| crystal | symmetry | measured | method | result |
|---|---|---|---|---|
| K3CrS4 | Fmm2 | - | r2SCAN+rVV10 | net spin moment 0.12 μ_B/atom |
| O6ScTaV2 | R3 | - | hybrid DFT (HSE06) | maximum magnitude of the atomic-sphere moment μ(V) 2.14 μ_B |
| CrMoO3 | R-3 | - | r2SCAN+U | bulk modulus K 214 GPa |
| Bi6SnTe10 | R-3m | formation enthalpy -338.6 kJ/mol, or -0.2064 eV/atom (298 K, EMF) | r2SCAN+rVV10 | E above hull 0.0 meV per atom; cohesive energy 2.85 eV per atom; crystal density 7.48 g/cc; heat of formation with spin-orbit effects included -0.204 eV per atom |
| ClIPu | P3m1 | - | r2SCAN+rVV10 | Pu 6d PDOS at E_F (states/eV/Pu atom) 0.074; Pu 5f PDOS at E_F (states/eV/Pu atom) 2.31; I 5p PDOS at E_F (states/eV/I atom) 0.076; Cl 3p PDOS at E_F (states/eV/Cl atom) 0.045 |
| SnTe3Th | P2_1/m | - | r2SCAN+rVV10 shifted to the HSE06 gap | theoretical absorption onset relative to the band gap 0.21 eV; energy at which direct absorption first reaches 10 per micrometre 1.74 eV; direct absorption coefficient at 589 nm 21 per μm; ideal solar cell efficiency η (thickness L = 0.5 μm, direct absorption) 27.3 % |
| NiIrO4 | P2/c | - | r2SCAN+U | C46 11.2 GPa |
| C3NO2Ti6 | C2/m | - | DFT (r2SCAN) | imaginary dielectric function ε_2 (interband only) at 0.5 eV 103; imaginary dielectric function ε_2 (interband only) at 0.75 eV 49; imaginary dielectric function ε_2 (interband only) at 1 eV 19; imaginary dielectric function ε_2 (interband only) at 1.25 eV 14; imaginary dielectric function ε_2 (interband only) at 1.5 eV 12; imaginary dielectric function ε_2 (interband only) at 2 eV 5.8 |
| C6H6FN | Pca2_1 | - | r2SCAN+rVV10 shifted to the HSE06 gap | energy at which direct absorption first reaches 1 per micrometre 3.78 eV; theoretical absorption onset relative to the band gap 0.14 eV; energy at which direct absorption first reaches 10 per micrometre 4.19 eV; direct absorption coefficient at 589 nm 0.00 per μm; ideal solar cell efficiency η (thickness L = 0.5 μm, direct absorption) 0.4 % |
| defect stannite ZnGa2Se4 | I-42m | band gap 2.44 eV (defective stannite, single crystal, 0 K, temperature-dependent optical absorption) | hybrid DFT (HSE06) | theoretical direct gap E_g^dir 2.09 eV; theoretical E_g (with SOC) 1.95 eV; theoretical minimum vertical band gap in the presence of SOC 1.95 eV |
| K2W2O7 | P21/c | - | r2SCAN shifted to the HSE06 gap | energy at which direct absorption first reaches 1 per micrometre 4.48 eV; theoretical absorption onset relative to the band gap 0.66 eV; energy at which direct absorption first reaches 10 per micrometre 4.78 eV; direct absorption coefficient at 589 nm 0.00 per μm; ideal solar cell efficiency η (thickness L = 0.5 μm, direct absorption) 0.0 % |
| IKMoO6 | P2_1/c | - | r2SCAN shifted to the HSE06 gap | refractive index n for 589 nm light polarised normal to (001) 2.03; n_a(589 nm) 2.08; refractive index along the b axis at 589 nm 2.11 |
| GeNiRh4Zn2 | P4/mmm | - | r2SCAN+SOC | MAE density -0.71 MJ/m³; magnetocrystalline anisotropy energy -0.46 meV per magnetic atom; magnetization due to electron spin 0.26 T |
| Co2Fe4GeSi | P-4m2 | - | DFT (r2SCAN) | imaginary dielectric function ε_2 (interband only) at 0.5 eV 10; imaginary dielectric function ε_2 (interband only) at 0.75 eV 3.9; imaginary dielectric function ε_2 (interband only) at 1 eV 4.0; imaginary dielectric function ε_2 (interband only) at 1.25 eV 17; imaginary dielectric function ε_2 (interband only) at 1.5 eV 22; imaginary dielectric function ε_2 (interband only) at 2 eV 31 |
| C4Cl3N5S3 | P2_1/m | - | r2SCAN+rVV10 shifted to the HSE06 gap | RI (long-wavelength limit) 2.16; clamped-ion dielectric permittivity ε(∞) 4.65; refractive index at a wavelength of 589 nm 2.43; birefringence Δn at long wavelengths 0.646; birefringence Δn at 589 nm 1.132; energy at which direct absorption first reaches 1 per micrometre 2.41 eV |
| H8O8SnSr2 | P2_1/c | volume 9.86 Å³/atom (diffraction) | r2SCAN+rVV10 | volume per atom 10.0 Å³ per atom |
| In2NbTi3 | P-3m1 | - | DFT (r2SCAN) | density of electronic states at ε_F 0.70 per eV per atom |
| HfMnCu4 | F-43m | - | DFT (r2SCAN) | first-neighbor distance r(Cu–Cu) 2.43 angstrom; closest Hf–Cu contact distance 2.86 angstrom; closest Mn–Cu contact distance 2.86 angstrom |
| AgMnPd6 | P4/mmm | - | DFT (r2SCAN) | unscreened plasma frequency 4.62 eV; square root of the mean-square Fermi velocity 3.69 ×10⁵ m/s; resistivity–mean free path product (ρλ) 11.1 ×10⁻¹⁶ Ω m²; ħω_p,min 4.12 eV; max. plasma freq. 4.85 eV; product of resistivity and electron mean free path along the most favourable axis 10.2 ×10⁻¹⁶ Ω m² |
| BaSr3Cu2 | C2/m | - | r2SCAN+rVV10 | shear modulus G 9.8 GPa; Young's modulus E 24.2 GPa; Poisson's ratio ν 0.23; crystal density 3.71 g/cc; bulk modulus 14.4 GPa; universal anisotropy index (5G_V/G_R + K_V/K_R − 6) 0.55 |
| As2La6PSe3 | C2/m | - | r2SCAN+rVV10 | unscreened plasma frequency 3.77 eV; square root of the mean-square Fermi velocity 6.26 ×10⁵ m/s; resistivity–mean free path product (ρλ) 22.5 ×10⁻¹⁶ Ω m²; ħω_p,min 3.61 eV; max. plasma freq. 3.86 eV; product of resistivity and electron mean free path along the most favourable axis 21.3 ×10⁻¹⁶ Ω m² |
| Ga2MnTi2 | P4/mbm | - | DFT (r2SCAN) | first-neighbor distance r(Ga–Ga) 2.52 angstrom; closest Mn–Ga contact distance 2.59 angstrom; closest Ti–Ga contact distance 2.59 angstrom |
| Ca2CdIrO6 | R-3 | - | DFT (r2SCAN) | conduction-band density-of-states effective mass 3.3 m₀; N_c at 300 K 1.5e+20 per cm³; E(next same-spin CB) − E(lowest CB) 0.13 eV; hole effective mass m_h* 2.0 m₀; valence band DOS mass 1.9 m₀; effective DOS N_v (T = 300 K) 6.5e+19 per cm³ |
| Hf4Co2In4Sn | P2/m | - | DFT (r2SCAN) | EFG tensor eigenvalue V_zz for Co 6.26 ×10²¹ V/m²; EFG asymmetry (Co) 0.90; magnitude of the Co quadrupole coupling constant 63.5 MHz; frequency of the uppermost Co NQR line 12.4 MHz; EFG tensor eigenvalue V_zz for Sn -18.7 ×10²¹ V/m²; EFG asymmetry (Sn) 0.69 |
| LiCaRhF6 | P-31c | - | DFT (r2SCAN) | formation energy from the elements -2.94 eV per atom |
| C4H4Br4O4Pb3 | Pbcn | - | r2SCAN+SOC | SOC-induced valence-band spin splitting 0.00 meV; coefficient α of the SOC-induced valence-band spin splitting 0.00 eV Å; conduction-band spin splitting Δ_c 0.00 meV; conduction band spin splitting parameter α_c 0.00 eV Å |
| Au2GaInSe4 | I-4 | - | r2SCAN+rVV10 | L* 62; color coordinate a* 6; colour coordinate b* 5; C* 7 |
| MgFeRu2C | P4/mmm | - | DFT (r2SCAN) | volume per atom 12.6 Å³ per atom |
| MgSn4Te5 | R-3m | - | r2SCAN+rVV10 | bulk modulus K 48 GPa |
| Ba3Pd4Sn4 | Immm | - | DFT (r2SCAN) | width of the hyperbolic region 0.00 eV; average interband contribution to Im(ε) in the 800–2500 nm range 35 |
| AgMg2Pd5 | Pbam | - | DFT (r2SCAN) | imaginary dielectric function ε_2 (interband only) at 3 eV 11; imaginary dielectric function ε_2 (interband only) at 5 eV 4.3 |
| As2CdFr4 | R-3m | - | r2SCAN+rVV10 | electron effective mass in the ab plane 0.22 m₀; effective electron mass in the c direction 0.24 m₀ |